First-principles data

Ge2SSe [P21/m], sheet, 1 layer | DFT (PBEsol) | E_vac − E_VBM: 4.80 eV; vs lab value: Ge2SSe (alloy, Pnma): ionisation energy = 5.6 eV (XPS)
BiSb3Se3Te3 [Cm, No. 8], 2D form, 1-layer slab | HSE06@PBE (remark: doubtful) | E_vac − E_VBM: 5.09 eV
FeAlF5 (100) [Immm, No. 71], 5.4 Å thick film | DFT (PBE) | E_vac − E_VBM: 4.59 eV
gallium monophosphide (GaP), (110) face, 9.6 Å thick film | PBE+SOC | E_vac − E_VBM: 5.34 eV; vs lab value: ionisation energy = 5.98 eV (single crystal, (110) face, 1x1 surface)
orthorhombic magnesium silicon nitride (010), 16.2 Å thick film | LAK | E_vac − E_VBM: 5.74 eV
Hf2SnS6 [C2/m, No. 12], 2D form, 1-layer slab | DFT (r2SCAN) | E_vac − E_VBM: 6.91 eV
MgZnO2 (11-20) [R3m, No. 160], 9.7 Å thick film | DFT (PBE) | E_vac − E_VBM: 5.51 eV
CsRbCl2 [P4/mmm], (110) surface, 13.5 Å film | HSE06@PBE | E_vac − E_VBM: 6.75 eV
In2Ga3As5 (100) [Imm2, No. 44], 8.4 Å thick film | DFT (PBE) | E_vac − E_VBM: 4.94 eV
gallium mononitride (GaN), (10-10) face, 11.2 Å thick film | DFT (PBE) | E_vac − E_VBM: 5.66 eV; vs lab value: GaN (P63mc): ionisation energy = 7.5 eV (p-type; sum of electron affinity and band gap)
Bi4Te3Se3, 2D form | PBE+D3(BJ) | E_vac − E_VBM: 5.64 eV
La3LuO6 (010) [Cm, No. 8], 7.7 Å thick film | DFT (r2SCAN) | E_vac − E_VBM: 4.22 eV